Task: estimate the HSE06 result for CsSe3S3 [P1].
Answer: calculated minimum direct band gap 2.20 eV

Experimentally, CuRhO2 (R-3m) has a band gap of 1.9 eV (3-layer polytype, powder, absorption edge in diffuse reflectance).
Task: estimate the HSE06 result for delafossite CuRhO2 [R-3m].
Answer: calculated minimum direct band gap 3.01 eV and calculated SOC-corrected band gap 2.27 eV

Task: estimate the r²SCANh result for Ag24PaO32P7 [I23].
Answer: calculated minimum direct band gap 1.71 eV, crystal density 6.70 g/cc and signed distance to the hull of all other phases (positive above) 37 meV atom⁻¹

Task: estimate the HSE06 result for SnZnRb2Te4 [I-42m].
Answer: calculated minimum direct band gap 1.80 eV and calculated SOC-corrected band gap 1.19 eV